First-principles data

In3Pt2Sn (space group R3m, #160)
functional: optB88-vdW
E_form: -0.41 eV/atom

Ga4Pt (space group Ccce, #68)
functional: DFT (PBEsol)
E_form: -0.31 eV/atom

YSc4InN6 (space group Cm)
functional: PET-OMat-S (machine-learned potential)
E_form: -1.53 eV/atom

CoSb2Y2 (space group P6_3/mmc, #194)
functional: DFT (PBE)
E_form: -0.82 eV/atom

Ge2NbSi6Ti2Zr (space group C2, #5)
functional: r2SCAN meta-GGA
E_form: -0.47 eV/atom

ordered Hf0.5Ti0.5O2 (space group Cmmm, #65)
functional: DFT (PBEsol)
E_form: -3.36 eV/atom
observed: HfTiO4 (orthorhombic alpha-PbO2 type, disordered, Pbcn): formation enthalpy -2034 kJ/mol (powder, 298 K, oxide-melt solution calorimetry with tabulated oxide enthalpies)

breithauptite (NiSb) (space group P6_3/mmc, #194)
functional: rSCAN
E_form: -0.26 eV/atom
observed: formation enthalpy -20 kcal/mol (298 K)

beta-Ga2O3 (space group C2/m, #12)
functional: SevenNet-0+D3(BJ) (machine-learned potential)
E_form: -1.96 eV/atom
observed: formation enthalpy -1090 kJ/mol (monoclinic beta)

CaPb2PSb (space group P3m1)
functional: DFT (PBEsol)
E_form: -0.40 eV/atom

ordered Sn0.5Ge0.5C6 (space group R3m, #160)
functional: r2SCAN meta-GGA
remark: doubtful: it includes the strain energy of another functional's geometry
E_form: 0.89 eV/atom

Cd2MgS4Zn (space group P3m1, #156)
functional: DFT (PBEsol)
E_form: -0.85 eV/atom

NaCo2BiO6 (space group P4mm)
functional: PBE+U
E_form: -1.29 eV/atom

ordered InP0.5Sb0.5 (space group R3m, #160)
functional: PET-MAD-S 1.6 (machine-learned potential)
E_form: -0.25 eV/atom

C8Si7Ta (space group P3m1, #156)
functional: revPBE
remark: doubtful: it includes the strain energy of another functional's geometry
E_form: -0.13 eV/atom

CFe4SnTi2 (space group P4/mmm, #123)
functional: rSCAN
remark: doubtful: it includes the strain energy of another functional's geometry
E_form: 0.45 eV/atom

PbSSeSn (space group Pmm2, #25)
functional: DFT-LDA
remark: doubtful: it includes the strain energy of another functional's geometry
E_form: -0.55 eV/atom